{"formula": "Cu2Sb-type manganese aluminum germanide", "case": "(110) in-plane biaxial strain of -1%", "xc": "r²SCAN", "remark": "without LO-TO splitting", "highest phonon wavenumber at q = 0 (without LO–TO splitting) [cm-1]": 358}
{"formula": "hexagonal Ga2CuAgO4", "sg": "#187", "case": "(0001) in-plane biaxial strain of -1.2%", "xc": "PET-OMat-S (machine-learned potential)", "remark": "without LO-TO splitting", "highest phonon wavenumber at q = 0 (without LO–TO splitting) [cm-1]": 702}
{"formula": "tetragonal GaZn2PN4", "sg": "#82", "xc": "HSE06", "remark": "without LO-TO splitting", "highest phonon wavenumber at q = 0 (without LO–TO splitting) [cm-1]": 905}
{"formula": "trigonal Al3Ga2InAs6", "sg": "#156", "case": "lattice parameters set to InGa2Al3P6 values", "xc": "PBEsol", "remark": "without LO-TO splitting", "highest phonon wavenumber at q = 0 (without LO–TO splitting) [cm-1]": 421}
{"formula": "tetragonal B5N4Sb", "sg": "#82", "xc": "r²SCAN", "remark": "without LO-TO splitting", "highest phonon wavenumber at q = 0 (without LO–TO splitting) [cm-1]": 1004}
{"formula": "CaZn2Ag2", "sg": "I4/mmm", "xc": "PET-OMat-S (machine-learned potential)", "remark": "without LO-TO splitting", "highest phonon wavenumber at q = 0 (without LO–TO splitting) [cm-1]": 203}
{"formula": "orthorhombic In7N3As3Sb", "sg": "#44", "case": "-2.4% [001] uniaxial strain", "xc": "r²SCAN", "remark": "without LO-TO splitting", "highest phonon wavenumber at q = 0 (without LO–TO splitting) [cm-1]": 487}
{"formula": "tetragonal AuNiRhTa", "sg": "#119", "xc": "HSE12s", "remark": "without LO-TO splitting", "highest phonon wavenumber at q = 0 (without LO–TO splitting) [cm-1]": 207}
{"formula": "monoclinic RaS2", "sg": "#15", "case": "(001) in-plane biaxial strain of -1.6%", "xc": "PBEsol", "remark": "without LO-TO splitting", "highest phonon wavenumber at q = 0 (without LO–TO splitting) [cm-1]": 455}
{"formula": "GeS2", "sg": "P21/c", "xc": "PET-OMAD-S+D3(BJ) (machine-learned potential)", "remark": "without LO-TO splitting", "highest phonon wavenumber at q = 0 (without LO–TO splitting) [cm-1]": 423}
{"formula": "orthorhombic CdLi2GeSe2Te2", "sg": "#42", "xc": "PBEsol", "remark": "without LO-TO splitting", "highest phonon wavenumber at q = 0 (without LO–TO splitting) [cm-1]": 385}
{"formula": "1T-Sc2CCl2", "xc": "r2SCAN+D3(BJ)", "remark": "without LO-TO splitting", "highest phonon wavenumber at q = 0 (without LO–TO splitting) [cm-1]": 609}
{"formula": "2H-silver", "case": "(11-20) in-plane biaxial strain of -2%", "xc": "GFN1-xTB (tight binding)", "remark": "without LO-TO splitting", "highest phonon wavenumber at q = 0 (without LO–TO splitting) [cm-1]": 175}
{"formula": "cubic FeY3Sb", "sg": "#221", "xc": "PET-OMat-S (machine-learned potential)", "remark": "without LO-TO splitting", "highest phonon wavenumber at q = 0 (without LO–TO splitting) [cm-1]": 175}
{"formula": "orthorhombic magnesium metasilicate (MgSiO3)", "sg": "#72", "xc": "r²SCAN", "remark": "without LO-TO splitting", "highest phonon wavenumber at q = 0 (without LO–TO splitting) [cm-1]": 1122, "experiment": "MgSiO3 (R-3): highest zone-centre phonon = 802 cm⁻¹ (powder, 293 K, Raman spectroscopy)"}
{"formula": "tetragonal GaRuSc2", "sg": "#123", "case": "under 1.5 GPa pressure", "xc": "PBEsol", "remark": "without LO-TO splitting", "highest phonon wavenumber at q = 0 (without LO–TO splitting) [cm-1]": 308}
{"formula": "tetragonal YBaSe2F", "sg": "#123", "xc": "PET-MAD-S 1.6 (machine-learned potential)", "remark": "without LO-TO splitting", "highest phonon wavenumber at q = 0 (without LO–TO splitting) [cm-1]": 419}
{"formula": "Cs2Hg3Ti2S8", "sg": "P-1", "xc": "r²SCAN", "remark": "without LO-TO splitting", "highest phonon wavenumber at q = 0 (without LO–TO splitting) [cm-1]": 442}
{"formula": "rhombohedral Pb2AgLiI6", "sg": "#146", "xc": "PBEsol", "remark": "without LO-TO splitting", "highest phonon wavenumber at q = 0 (without LO–TO splitting) [cm-1]": 193}
{"formula": "GeO2", "sg": "I41/amd", "xc": "MACE-MPA-0 (machine-learned potential)", "remark": "without LO-TO splitting", "highest phonon wavenumber at q = 0 (without LO–TO splitting) [cm-1]": 746, "experiment": "GeO2 (rutile, P42/mnm): highest zone-centre phonon = 870 cm⁻¹ (B2g Raman)"}
{"formula": "tetragonal GaInBa6O10", "sg": "#121", "case": "(001) in-plane biaxial strain of +3%", "xc": "r²SCAN", "remark": "without LO-TO splitting", "highest phonon wavenumber at q = 0 (without LO–TO splitting) [cm-1]": 622}
{"formula": "La2Ni2SiAs", "sg": "P-6m2", "xc": "SevenNet-l3i5 (machine-learned potential)", "remark": "without LO-TO splitting", "highest phonon wavenumber at q = 0 (without LO–TO splitting) [cm-1]": 259}
{"formula": "orthorhombic AgRb3I2", "sg": "#71", "xc": "HSE06", "remark": "without LO-TO splitting", "highest phonon wavenumber at q = 0 (without LO–TO splitting) [cm-1]": 70}
{"formula": "CdGa2Te4", "sg": "R-3m", "xc": "r2SCAN+D3(BJ)", "remark": "without LO-TO splitting", "highest phonon wavenumber at q = 0 (without LO–TO splitting) [cm-1]": 259, "experiment": "CdGa2Te4 (I-4): highest zone-centre phonon = 234 cm⁻¹ (Raman scattering)"}
{"formula": "trigonal Ga3Co2", "sg": "#164", "xc": "r²SCAN", "remark": "without LO-TO splitting", "highest phonon wavenumber at q = 0 (without LO–TO splitting) [cm-1]": 288}
{"formula": "orthorhombic Al5InAs6", "sg": "#21", "xc": "PET-OMAD-S (machine-learned potential)", "remark": "without LO-TO splitting", "highest phonon wavenumber at q = 0 (without LO–TO splitting) [cm-1]": 369}
{"formula": "rhombohedral BiFeO3", "sg": "R3c", "xc": "MACE-MPA-0 (machine-learned potential)", "remark": "without LO-TO splitting", "highest phonon wavenumber at q = 0 (without LO–TO splitting) [cm-1]": 558, "experiment": "highest zone-centre phonon = 525 cm⁻¹ (rhombohedral R3c, bulk sample, E mode, Raman spectroscopy)"}
{"formula": "Ba2LaRuO6", "sg": "R-3", "case": "-1.5% biaxial strain in the (0001) plane", "xc": "r²SCAN", "remark": "not the ground state; without LO-TO splitting", "highest phonon wavenumber at q = 0 (without LO–TO splitting) [cm-1]": 757}
{"formula": "tetragonal CrVMoTaC2", "sg": "#99", "case": "-1% [110] uniaxial strain", "xc": "r²SCAN", "remark": "without LO-TO splitting", "highest phonon wavenumber at q = 0 (without LO–TO splitting) [cm-1]": 698}
{"formula": "rhombohedral NbNaS3", "sg": "#148", "xc": "vdW-DF-cx", "remark": "without LO-TO splitting", "highest phonon wavenumber at q = 0 (without LO–TO splitting) [cm-1]": 402}
{"formula": "rhombohedral Ni3IrSc2", "sg": "#166", "xc": "SevenNet-0 (machine-learned potential)", "remark": "without LO-TO splitting", "highest phonon wavenumber at q = 0 (without LO–TO splitting) [cm-1]": 307}
{"formula": "MgZrAuPd", "sg": "F-43m", "xc": "r²SCAN", "remark": "without LO-TO splitting", "highest phonon wavenumber at q = 0 (without LO–TO splitting) [cm-1]": 249}